First-principles data

crystal & space group & theory & mean atomic volume [Å^3/atom] & experiment \\
\hline
Sr2RhSi3 & Fmmm & r²SCAN & 23 & - \\
VFe4 & I4/m & r²SCAN & 12 & - \\
ZrSb$_{2}$ & I4/mcm & r²SCAN & 24 & ZrSb2 (Pnnm): volume = 24.13 Å³/atom (diffraction) \\
La3Ga4Si2 & C2/m & r²SCAN & 23 & - \\
Rb$_{3}$Ce$_{3}$ZrS$_{8}$ & R-3m & r²SCAN+rVV10 & 30 & - \\
YHfPt$_{2}$ & P2$_{1}$/m & r²SCAN & 20 & - \\
MnNi$_{12}$Sn$_{3}$ & P4/mmm & r²SCAN & 12 & - \\
Y$_{5}$Sc$_{4}$Pt$_{4}$ & I4/m & r²SCAN & 23 & - \\
Y5Te5S2 & C2/m & r²SCAN+rVV10 & 29 & - \\
CuGaCr$_{4}$Te$_{8}$ & F-43m & r²SCAN+rVV10 & 26 & - \\
CaCu$_{2}$Au$_{10}$ & Fmmm & r²SCAN & 18 & - \\
K$_{2}$RaCl$_{4}$ & Cmcm & r²SCAN+rVV10 & 33 & - \\
SrMg$_{2}$Au$_{2}$Sn$_{2}$ & R-3m & r²SCAN & 24 & - \\
NbV$_{4}$Ru$_{5}$ & P4/mmm & r²SCAN & 14 & - \\
Ba$_{3}$Zr$_{2}$S$_{7}$ & Cmmm & r²SCAN+rVV10 & 26 & Ba3Zr2S7 (I4/mmm): volume = 26.55 Å³/atom (295 K, diffraction) \\
Na2SrEuF8 & I-4m2 & r²SCAN & 14 & - \\
Sr$_{2}$RhPt$_{3}$In$_{4}$ & P-4m2 & r²SCAN & 23 & - \\
Ba$_{3}$Sr$_{5}$ & Cmmm & r²SCAN & 61 & - \\
Zr$_{6}$Co$_{2}$Ru & Immm & r²SCAN & 19 & - \\
C$_{3}$H$_{8}$BrNPd & P2$_{1}$/c & r²SCAN+rVV10 & 11 & volume = 11.09 Å³/atom (120 K, diffraction) \\
Hf$_{2}$TiIn & P4/mmm & r²SCAN & 21 & - \\
K$_{2}$AgCuF$_{6}$ & Fm-3m & r²SCAN & 15 & - \\
SrCaSn3 & Cmcm & r²SCAN & 32 & - \\
Hf$_{3}$Zr$_{3}$MnSn$_{2}$ & P-62m & r²SCAN & 22 & - \\